Q: What does r2SCAN+rVV10 shifted to the HSE06 gap give for CaN2F2 (C2/m)?
A: The zero-frequency electronic refractive index is 1.40, the electronic dielectric constant is 1.97, the n at 589 nm is 1.41, the static electronic birefringence is 0.109, the birefringence Δn at 589 nm is 0.112 and the Abbe number is 91.

Task: estimate the r2SCAN shifted to the HSE06 gap result for FeAsP (Pmn21).
Answer: zero-frequency electronic refractive index 3.94, electronic dielectric constant 15.6, n at 589 nm 4.64, static electronic birefringence 0.217, birefringence Δn at 589 nm 0.526 and energy at which direct absorption first reaches 1 per micrometre 1.89 eV

Q: What does r2SCAN+rVV10 shifted to the HSE06 gap give for K2La2PaS6 (potassium lanthanum protactinium sulfide) (C2/m)?
A: The zero-frequency electronic refractive index is 2.10, the electronic dielectric constant is 4.43, the n at 589 nm is 2.51, the static electronic birefringence is 0.193, the birefringence Δn at 589 nm is 0.664 and the energy at which direct absorption first reaches 1 per micrometre is 2.05 eV.

Task: estimate the r2SCAN+rVV10 shifted to the HSE06 gap result for KPb2InBr6 (potassium lead indium bromide) (R3).
Answer: zero-frequency electronic refractive index 2.10, electronic dielectric constant 4.39, n at 589 nm 2.22, static electronic birefringence 0.047, birefringence Δn at 589 nm 0.055 and Abbe number 11

Task: estimate the r2SCAN shifted to the HSE06 gap result for K2(PF6)F2 (C2/m).
Answer: zero-frequency electronic refractive index 1.36, electronic dielectric constant 1.86, n at 589 nm 1.37, static electronic birefringence 0.136, birefringence Δn at 589 nm 0.159 and Abbe number 43

Task: estimate the r2SCAN shifted to the HSE06 gap result for In2SnMoO8 (indium tin molybdenum oxide) (Cmmm).
Answer: zero-frequency electronic refractive index 2.26, electronic dielectric constant 5.11, n at 589 nm 2.39, static electronic birefringence 0.252, birefringence Δn at 589 nm 0.291 and energy at which direct absorption first reaches 1 per micrometre 3.07 eV

Q: What does r2SCAN+rVV10 shifted to the HSE06 gap give for gray Se?
A: The zero-frequency electronic refractive index is 3.21, the electronic dielectric constant is 10.3, the n at 589 nm is 4.14, the static electronic birefringence is 0.621, the birefringence Δn at 589 nm is 1.095 and the energy at which direct absorption first reaches 1 per micrometre is 1.73 eV.
Measurements on it find a refractive index of 3 (trigonal, middle principal value), an electronic permittivity of 6.6 (in the basal plane, crystalline, infrared) and a size of the birefringence of 1.04 (trigonal).

Q: What does r2SCAN shifted to the HSE06 gap give for BaZnP2O7 (P-1)?
A: The zero-frequency electronic refractive index is 1.67, the electronic dielectric constant is 2.78, the n at 589 nm is 1.68, the static electronic birefringence is 0.026, the birefringence Δn at 589 nm is 0.027 and the Abbe number is 75.

Task: estimate the r2SCAN+U shifted to the HSE06 gap result for TiTa3(PO4)6 (P1).
Answer: zero-frequency electronic refractive index 1.74, electronic dielectric constant 3.04, n at 589 nm 1.86, static electronic birefringence 0.011, birefringence Δn at 589 nm 0.102 and energy at which direct absorption first reaches 1 per micrometre 2.11 eV

Q: What does r2SCAN+U+rVV10 shifted to the HSE06 gap give for AgFe2Cl6 (silver iron chloride) (C2)?
A: The zero-frequency electronic refractive index is 1.95, the electronic dielectric constant is 3.80, the n at 589 nm is 2.17, the static electronic birefringence is 0.146, the birefringence Δn at 589 nm is 0.411 and the energy at which direct absorption first reaches 1 per micrometre is 2.03 eV.

Task: estimate the r2SCAN shifted to the HSE06 gap result for PdO2 (palladium oxide) (Pnnm).
Answer: zero-frequency electronic refractive index 3.84, electronic dielectric constant 14.7, n at 589 nm 7.85, static electronic birefringence 0.140, birefringence Δn at 589 nm 0.914 and energy at which direct absorption first reaches 1 per micrometre 1.87 eV

Task: estimate the r2SCAN shifted to the HSE06 gap result for Na2PbPa2O7 (sodium lead protactinium oxide) (Imm2).
Answer: zero-frequency electronic refractive index 1.97, electronic dielectric constant 3.88, n at 589 nm 2.02, static electronic birefringence 0.052, birefringence Δn at 589 nm 0.052 and Abbe number 30

Q: What does r2SCAN shifted to the HSE06 gap + SOC give for Pb2Cd3(SeO3)4I2 (P2/c)?
A: The zero-frequency electronic refractive index is 2.06, the electronic dielectric constant is 4.23, the n at 589 nm is 2.14, the static electronic birefringence is 0.129, the birefringence Δn at 589 nm is 0.150 and the Abbe number is 16.

Q: What does r2SCAN shifted to the HSE06 gap give for YNiIO6 (P312)?
A: The zero-frequency electronic refractive index is 1.91, the electronic dielectric constant is 3.66, the n at 589 nm is 1.95, the static electronic birefringence is 0.066, the birefringence Δn at 589 nm is 0.074 and the Abbe number is 38.

Task: estimate the r2SCAN shifted to the HSE06 gap result for K4(O2)6Cl (Im-3).
Answer: zero-frequency electronic refractive index 1.93, electronic dielectric constant 3.71, n at 589 nm 0.51, energy at which direct absorption first reaches 1 per micrometre 1.53 eV, computed optical absorption onset relative to E_g 0.09 eV and energy at which direct absorption first reaches 10 per micrometre 1.71 eV

Q: What does r2SCAN shifted to the HSE06 gap give for RbLiPbF6 (rubidium lithium lead fluoride) (P-31c)?
A: The zero-frequency electronic refractive index is 1.45, the electronic dielectric constant is 2.11, the n at 589 nm is 1.47, the static electronic birefringence is 0.016, the birefringence Δn at 589 nm is 0.017 and the Abbe number is 48.

Q: What does r2SCAN+rVV10 shifted to the HSE06 gap give for Mg2Ga2Se3S2 (P-3m1)?
A: The zero-frequency electronic refractive index is 2.44, the electronic dielectric constant is 5.98, the n at 589 nm is 2.60, the static electronic birefringence is 0.053, the birefringence Δn at 589 nm is 0.080 and the energy at which direct absorption first reaches 1 per micrometre is 2.62 eV.

Q: What does r2SCAN shifted to the HSE06 gap give for Ba2Ru3O9(OH) (P212121)?
A: The zero-frequency electronic refractive index is 2.63, the electronic dielectric constant is 6.90, the n at 589 nm is 3.68, the static electronic birefringence is 0.481, the birefringence Δn at 589 nm is 1.316 and the energy at which direct absorption first reaches 1 per micrometre is 1.79 eV.

Task: estimate the r2SCAN shifted to the HSE06 gap result for Ba3SrOs2O9 (barium strontium osmium oxide) (P-3m1).
Answer: zero-frequency electronic refractive index 2.37, electronic dielectric constant 5.64, n at 589 nm 2.64, static electronic birefringence 0.004, birefringence Δn at 589 nm 0.011 and energy at which direct absorption first reaches 1 per micrometre 2.75 eV

Q: What does r2SCAN shifted to the HSE06 gap give for Na2AgAsO4 (Pmn21)?
A: The zero-frequency electronic refractive index is 1.69, the electronic dielectric constant is 2.85, the n at 589 nm is 1.72, the static electronic birefringence is 0.027, the birefringence Δn at 589 nm is 0.034 and the Abbe number is 31.

Q: What does r2SCAN shifted to the HSE06 gap give for Ra3MgNb2O9 (radium magnesium niobium oxide) (P-3m1)?
A: The zero-frequency electronic refractive index is 2.12, the electronic dielectric constant is 4.47, the n at 589 nm is 2.17, the static electronic birefringence is 0.023, the birefringence Δn at 589 nm is 0.026 and the Abbe number is 28.

Task: estimate the r2SCAN+U shifted to the HSE06 gap result for gillespite-type CaCrSi4O10.
Answer: zero-frequency electronic refractive index 1.61, electronic dielectric constant 2.59, n at 589 nm 1.63, static electronic birefringence 0.004, birefringence Δn at 589 nm 0.006 and Abbe number 60

Task: estimate the r2SCAN+rVV10 shifted to the HSE06 gap result for C17H14AgClN2O5 (P21/m).
Answer: zero-frequency electronic refractive index 1.89, electronic dielectric constant 3.56, n at 589 nm 2.00, static electronic birefringence 0.742, birefringence Δn at 589 nm 0.957 and energy at which direct absorption first reaches 1 per micrometre 2.76 eV

Q: What does r2SCAN+U shifted to the HSE06 gap give for Ba4Mn3ZrO12 (R-3m)?
A: The zero-frequency electronic refractive index is 2.20, the electronic dielectric constant is 4.83, the n at 589 nm is 2.28, the static electronic birefringence is 0.094, the birefringence Δn at 589 nm is 0.114 and the Abbe number is 20.

Q: What does r2SCAN+rVV10 shifted to the HSE06 gap give for C11H11N3O3 (P21)?
A: The zero-frequency electronic refractive index is 1.91, the electronic dielectric constant is 3.65, the n at 589 nm is 2.06, the static electronic birefringence is 0.486, the birefringence Δn at 589 nm is 0.678 and the energy at which direct absorption first reaches 1 per micrometre is 2.56 eV.

Task: estimate the r2SCAN shifted to the HSE06 gap result for natrolite (Na2Al2Si3O10·2H2O).
Answer: zero-frequency electronic refractive index 1.47, electronic dielectric constant 2.17, n at 589 nm 1.48, static electronic birefringence 0.007, birefringence Δn at 589 nm 0.007 and Abbe number 79
As measured, it has a refractive index of 1.48 (natrolite, at 589 nm) and a size of the birefringence of 0.012 (natrolite, single crystal, at 589 nm).

Task: estimate the r2SCAN+U shifted to the HSE06 gap result for Mn2O(PO4) (P-1).
Answer: zero-frequency electronic refractive index 1.98, electronic dielectric constant 3.92, n at 589 nm 2.29, static electronic birefringence 0.204, birefringence Δn at 589 nm 0.838 and energy at which direct absorption first reaches 1 per micrometre 1.84 eV

Q: What does r2SCAN shifted to the HSE06 gap give for high-temperature clinoenstatite (MgSiO3) (C2/c)?
A: The zero-frequency electronic refractive index is 1.61, the electronic dielectric constant is 2.59, the n at 589 nm is 1.62, the static electronic birefringence is 0.016, the birefringence Δn at 589 nm is 0.016 and the Abbe number is 80.
As measured, MgSiO3 (Pbca) has an electronic permittivity of 2.76 (along a, 60 K, polarised infrared reflectance). As measured, MgSiO3 (enstatite, Pbca) has a size of the birefringence of 0.01 (at 589 nm). As measured, MgSiO3 (phase not stated) has a refractive index of 1.65 (at 589 nm).

Task: estimate the r2SCAN shifted to the HSE06 gap result for 4H-Ge (P63/mmc).
Answer: zero-frequency electronic refractive index 3.87, electronic dielectric constant 15.0, n at 589 nm 4.95, static electronic birefringence 0.005, birefringence Δn at 589 nm 0.386 and energy at which direct absorption first reaches 1 per micrometre 0.82 eV
Experiment gives Ge (Fd-3m) a refractive index of 4 (rounded) and an electronic permittivity of 16.2 (300 K).

Task: estimate the r2SCAN shifted to the HSE06 gap result for Na5Al(PO4)2F2 (P-3).
Answer: zero-frequency electronic refractive index 1.51, electronic dielectric constant 2.27, n at 589 nm 1.51, static electronic birefringence 0.001, birefringence Δn at 589 nm 0.001 and Abbe number 85

Task: estimate the r2SCAN shifted to the HSE06 gap result for Na3Mg2TaO6 (sodium magnesium tantalum oxide) (C2/m).
Answer: zero-frequency electronic refractive index 1.79, electronic dielectric constant 3.19, n at 589 nm 1.81, static electronic birefringence 0.053, birefringence Δn at 589 nm 0.057 and Abbe number 41

Q: What does r2SCAN shifted to the HSE06 gap give for FeCm4OS6 (P63mc)?
A: The zero-frequency electronic refractive index is 2.56, the electronic dielectric constant is 6.56, the n at 589 nm is 2.71, the static electronic birefringence is 0.103, the birefringence Δn at 589 nm is 0.216 and the energy at which direct absorption first reaches 1 per micrometre is 2.64 eV.